GAM predicts that AlNaS2 (P-4m2) (remark: without LO-TO splitting) has a highest zone-center phonon frequency of 469 cm-1.
PBEsol predicts that CoPt4Ni (P4/mmm) (+0.75% uniaxial strain along [100]) (remark: without LO-TO splitting) has a highest zone-center phonon frequency of 251 cm-1.
r²SCAN predicts that Li2ThGeSe4 (P2/m) (on the lattice of Li2ThSnSe4) (remark: without LO-TO splitting) has a highest zone-center phonon frequency of 234 cm-1.
PBEsol gives AlZr4C2As (P-6m2) (remark: without LO-TO splitting) a highest zone-center phonon frequency of 557 cm-1.
PET-MAD-S 1.6 (machine-learned potential) predicts that BSi2P (I-42d) (at 4 GPa) (remark: without LO-TO splitting) has a highest zone-center phonon frequency of 777 cm-1.
SevenNet-l3i5 (machine-learned potential) predicts that PtNaCsH2 (R3m) (remark: doubtful: it relaxed to a cell whose proportions differ from the given one's by over 8%; without LO-TO splitting) has a highest zone-center phonon frequency of 2527 cm-1.
PBEsol gives Zn2Cd2S3Te (P3m1) (on the lattice of Mg2Zn2S3Te) (remark: without LO-TO splitting) a highest zone-center phonon frequency of 337 cm-1.
EAM (force field) gives Al4Cu (R-3m) (remark: without LO-TO splitting) a highest zone-center phonon frequency of 292 cm-1.
MACE-MPA-0 (machine-learned potential) gives InYSc6O12 (R-3) (on the lattice of Sc6YGaO12) (remark: without LO-TO splitting) a highest zone-center phonon frequency of 634 cm-1.
HSE06 gives Ti3Te (Cmcm) (remark: without LO-TO splitting) a highest zone-center phonon frequency of 300 cm-1.
PBEsol gives aluminum oxide (R-3) (remark: without LO-TO splitting) a highest zone-center phonon frequency of 725 cm-1. As measured, Al2O3 (corundum, R-3c) has a highest zone-centre phonon of 751 cm⁻¹ (ceramic, Raman backscattering).
PBEsol gives ilmenite-type MgGeO3 (R-3) (-3% biaxial strain in the (10-10) plane) (remark: without LO-TO splitting) a highest zone-center phonon frequency of 734 cm-1. Experimentally, unstrained MgGeO3 (R-3) has a highest zone-centre phonon of 719 cm⁻¹ (powder, 293 K, Raman spectroscopy).